Simulation summary

With HISS, we obtain for CaGeN (P4/nmm, #129) (ε_[001] = +3%, uniaxial) a lowest ω_opt(Γ) (< 0 if imaginary) of 133.8 cm-1.

With HISS, we obtain for Ta3Pt (Pm-3n, #223) a Voigt–Reuss–Hill shear modulus of 129.8 GPa, a VRH Young's modulus of 332.5 GPa, a C11 of 506.5 GPa, a C12 of 126.8 GPa, a C44 of 100.1 GPa and a Poisson's ratio (Hill) of 0.281.

With HLE17, we obtain for ordered PbS0.25Se0.5Te0.25 (P4/mmm, #123) a calculated smallest direct gap of 0.847 eV.

Calculations on wurtzite GaP (P63mc) with r2SCAN+D4 yield a V/N of 20.0 A^3/atom. In experiments on GaP (F-43m), the volume is 20.24 Å³/atom (diffraction).

Calculations on MgHg2S3 (Imm2) with DFT-r2SCAN yield a calculated smallest direct gap of 0.943 eV.

With DFT-r2SCAN, we obtain for ordered Ge0.625Si0.375 (R3m, #160) (under uniaxial strain of +2.4% in the [11-20] direction, other dimensions fixed) a total energy per atom referenced to zero strain of 6.390 meV atom⁻¹ and an applied uniaxial stress (σ > 0 for tension) of 3.844 GPa.

Calculations on SrCaMgS3 (C2/c, #15) with AK13 yield an orientationally averaged effective hole mass (harmonic average) of 0.803 m_e.

With r2SCAN+SOC, we obtain for rock-salt HfN (Fm-3m, #225) (under uniaxial strain of +1.6% in the [111] direction, other dimensions fixed) a calculated energy band gap of 0.00 eV. Measurements on unstrained HfN (Fm-3m) find a band gap of 0 eV (a metal, no gap).

With rVV10, we obtain for PdGeS4 (C2/m, #12) an orientationally averaged effective hole mass (harmonic average) of 0.473 m_e, a Voigt–Reuss–Hill shear modulus of 26.32 GPa, a VRH Young's modulus of 66.75 GPa and a Poisson's ratio (Hill) of 0.268.

With rVV10, we obtain for WReS3Te (P3m1, #156) a lowest ω_opt(Γ) (< 0 if imaginary) of 19.41 cm-1.

With DFT-r2SCAN, we obtain for rhombohedral LaGaO3 (R-3c, #167) (+3.6% equibiaxial strain in (0001), other strain components zero) a lowest ω_opt(Γ) (< 0 if imaginary) of 58.30 cm-1, an average high-frequency dielectric constant of 4.739, a long-wavelength index of refraction (isotropic average) of 2.177 and a Δn (ne − no) of -0.071.

With DFT-r2SCAN, we obtain for MnFeB2 (Amm2) (+3% biaxial strain in the (001) plane) a V/N of 8.7 A^3/atom.

Calculations on ordered ZnSe0.5Te0.5 (P-4m2, #115) (ε_[001] = +1%, uniaxial) with DFT-PBEsol yield a calculated energy band gap of 0.88 eV. Experiment gives unstrained ZnSe0.5Te0.5 (alloy, F-43m) a band gap of 2.12 eV.

With MACE-MPA-0 (machine-learned potential), we obtain for AgCuVSO3 (P1, #1) (remark: without LO-TO splitting) an ω_max(Γ) of 776 cm-1.

With rVV10, we obtain for CdAsSe3 (R-3, #148) a me* of 0.12 m_e.

With DFT-PBEsol, we obtain for InGa3NP2As (Pmm2) (+3% biaxial strain in the (001) plane, other dimensions held) a calculated energy band gap of 0.00 eV.